LDA run on HfTiNb2N4 in P2/m, +0.75% (001) biaxial strain finished: electronic density of states near the Fermi level (within about 0.2 eV) = 0.398 states/eV per atom
PET-MAD-S 1.6 (machine-learned potential) run on Cd6S2Se3Te in P3m1 finished: elastic tensor component C44 = 13.08 GPa, Poisson's ratio (Voigt–Reuss–Hill average) = 0.358, longitudinal wave speed cL in a polycrystal = 3.619 km/s, vt (polycrystal) = 1.703 km/s, elastic Debye temperature θD = 186.7 K
r²SCAN run on IrCu2Al in R3m, using the AgCu2Al cell parameters finished: electronic density of states near the Fermi level (within about 0.2 eV) = 0.486 states/eV per atom
PBE run on GeSn2N4 in Pm finished: average volume per atom = 15.4 A^3/atom
PBE run on LaAg3Si2 in P6/mmm (remark: without LO-TO splitting) finished: highest Γ-point phonon frequency = 263 cm⁻¹
PBEsol run on GeSc2Se2Te2, 2D sheet, strained +1% along both in-plane axes (remark: doubtful) finished: work function Φ = 5.16 eV
PET-OMat-S+D3(BJ) (machine-learned potential) run on SnSSe in C2/m, under uniaxial strain of -2.25% in the [010] direction finished: strain energy per atom = 3.867 meV atom⁻¹, uniaxial stress σ (positive in tension) = -2.363 GPa
PW91 run on Li3As in Fm-3m finished: average volume per atom = 14.6 A^3/atom; vs lab value: Li3As (P63/mmc): volume = 16.27 Å³/atom (diffraction)
r2SCAN+SOC run on MoW3 in Ama2 (remark: doubtful: it includes the strain energy of another functional's geometry) finished: ΔHf = 0.11 eV atom⁻¹
PBEsol run on Ga3AlPAs3 in R3m, +2% (0001) biaxial strain finished: average volume per atom = 22.8 A^3/atom
PBEsol run on Ag5FCl4 in I4/mmm finished: theoretical E_gap = 0.20 eV
r²SCAN run on Ag2Cu3NiSi2 in R3m, at p = 3 GPa finished: theoretical E_gap = 0.00 eV
PBEsol run on TaNbN2 in P-6 (remark: without LO-TO splitting) finished: highest Γ-point phonon frequency = 695 cm⁻¹
PET-OMat-S (machine-learned potential) run on antiperovskite Co3GaN, using the Cr3GaN cell parameters finished: compression modulus = 142 GPa
PBE+D3(BJ) run on ReWS2Se2 in P-6m2, under uniaxial strain of -2% in the [1-100] direction finished: total density of states (TDOS) at EF = 0.310 states/eV per atom, strain energy per atom = 4.404 meV atom⁻¹, uniaxial stress σ (positive in tension) = -4.028 GPa
HSE06 run on Cd2ZnS2Se in I-4m2 finished: theoretical direct gap Eg,dir = 2.117 eV